First-principles data

Calculations on Cs2ZnSn3Se8 (P212121) with r2SCAN+rVV10 yield a volume of 32.4 Å³ per atom. In experiments on it, the volume is 32.44 Å³/atom (293 K, diffraction).

Calculations on LuFe2O4 (lutetium iron oxide) (R-3m, no. 166) with DFT (PBE) yield a volume of 12.3 Å³ per atom. In experiments on LuFe2O4 (R-3m), the volume is 12.34 Å³/atom (diffraction).

With BLYP, we obtain for K2SiO3 (potassium metasilicate) (P21/c, no. 14) (remark: it relaxed far from the starting structure) an E_f of -2.42 eV per atom. When K2SiO3 (phase not stated) is measured, the formation enthalpy is -372.5 kcal/mol (298 K).

With hybrid DFT (HSE06), we obtain for ScRh3 (Pm-3m) an E_f of -0.73 eV per atom. Experiment gives it a formation enthalpy of -207 kJ/mol (give or take 0.015, by direct synthesis calorimetry).

With r2SCAN0, we obtain for La4Cu6MnS10 (lanthanum copper manganese sulfide) (P-1, no. 2) a unit-cell parameter a of 6.638 Å, a b of 7.312 Å, a unit cell dimension c of 8.806 Å, a unit cell angle ∠(b, c) of 83.56 deg, a β of 74.50 deg and a unit-cell parameter γ of 89.98 deg.

With DFT (r2SCAN), we obtain for Ruddlesden-Popper strontium orthotitanate (I4/mmm, no. 139) an ion-clamped dielectric constant of 4.55. When Sr2TiO4 (I4/mmm) is measured, the electronic permittivity is 4.5 (powder, infrared reflectivity fit).

Calculations on Ni4B3 (nickel boride) (Pnma, no. 62) with r2SCAN-L yield an E_f of -0.24 eV per atom. When it is measured, the formation enthalpy is -179.1 kJ/mol (orthorhombic, 298 K).

With revPBE, we obtain for Bi3FeMo2O12 (bismuth iron molybdate) (C2/c, no. 15) a unit-cell parameter a of 17.235 Å, a b of 12.157 Å, a unit cell dimension c of 5.391 Å and a β of 107.56 deg.

With rVV10, we obtain for full-Heusler Mn2VAl a magnetic moment per atom of 0.50 Bohr magnetons per atom. In experiments on Mn2VAl (Fm-3m), the saturation moment per atom is 0.455 μB (L2_1).

Calculations on Heusler Ru2MnGa (Fm-3m) with HSEsol yield a volume of 13.0 Å³ per atom.

Calculations on γ-InSe (R3m) with r2SCANh yield a theoretical energy gap of 1.37 eV. As measured, it has a band gap of 1.25 eV (γ, single crystal, 298 K, PL peak energy, exfoliated multilayer flake about 20 nm thick, photoluminescence).

Calculations on livingstonite (HgSb4S8) with r2SCAN+D3 yield an ion-clamped dielectric constant of 10.2. Measurements on it find an electronic permittivity of 7 (livingstonite, 295 K).

Calculations on alpha-zinc phosphide (P42/nmc, no. 137) with SCAN yield a longitudinal elastic wave velocity of 5.24 km s⁻¹, a vT of 2.88 km s⁻¹ and a Debye temperature of 363 K. As measured, it has a longitudinal speed of sound of 5181 m/s, or 5.181 km/s (polycrystal, ultrasonic), a transverse speed of sound of 2501 m/s (polycrystal, ultrasonic) and a Debye temperature of 320 K (tetragonal).

With PBE0, we obtain for CsYTe3O8 (R-3) a unit-cell parameter a of 7.333 Å and a unit cell dimension c of 29.210 Å. Experimentally, CsYTe3O8 (R-3) has a = 7.377, c = 28.933 Å (298 K, diffraction).

Calculations on trirutile-type nickel tantalate with r2SCAN+U yield a volume of 11.3 Å³ per atom. In experiments on it, the volume is 11.33 Å³/atom (diffraction).

Calculations on NaCl-type gadolinium arsenide with PBE+D3 yield a volume of 24.5 Å³ per atom. In the lab, it shows a volume of 25.08 Å³/atom (diffraction).

With G0W0 from HSE06, we obtain for FeSi-type osmium monosilicide (structure relaxed at the r²SCAN level) a theoretical minimum vertical gap between the valence and conduction bands of 0.98 eV. As measured, OsSi (P213) has a band gap of 0.34 eV (cubic FeSi type, 300 K).

With r2SCAN+D4, we obtain for orthorhombic germanium disulfide a unit-cell parameter a of 11.759 Å, a b of 22.551 Å and a unit cell dimension c of 6.937 Å. As measured, it has a = 11.66, b = 22.34, c = 6.86 Å (diffraction, on the paper's own axes).

With DFT (r2SCAN), we obtain for cubic cerium dioxide a theoretical energy gap of 2.20 eV. In experiments on it, the band gap is 3.19 eV.

With rVV10, we obtain for LaPO4 (P21/c) a unit-cell parameter a of 6.580 Å, a b of 7.135 Å, a unit cell dimension c of 8.364 Å and a β of 126.66 deg. Experimentally, LaPO4 (P21/c) has a = 6.839, b = 7.075, c = 6.508 Å (monazite, P21/n setting, powder XRD, on the paper's own axes).

Calculations on zincblende mercury telluride with r2SCAN+D4 (remark: without LO-TO splitting) yield a highest Γ-point phonon frequency of 104 cm⁻¹. Measurements on HgTe (zinc blende, F-43m) find a highest zone-centre phonon of 116 cm⁻¹ (film, 1.5 K, resonant Raman scattering).

With revPBE+D3, we obtain for B2 YRh a unit-cell parameter a of 3.376 Å. Experimentally, YRh (Pm-3m) has a = 3.41 Å (CsCl type, 298 K).

Calculations on mullite-type PbAlO(BO3) with r2SCAN+rVV10 yield an E_f of -2.58 eV per atom.

Calculations on intermetallic Y5Pb3 (P63/mcm, no. 193) with DFT (LDA) yield a unit-cell parameter a of 8.863 Å and a unit cell dimension c of 6.476 Å.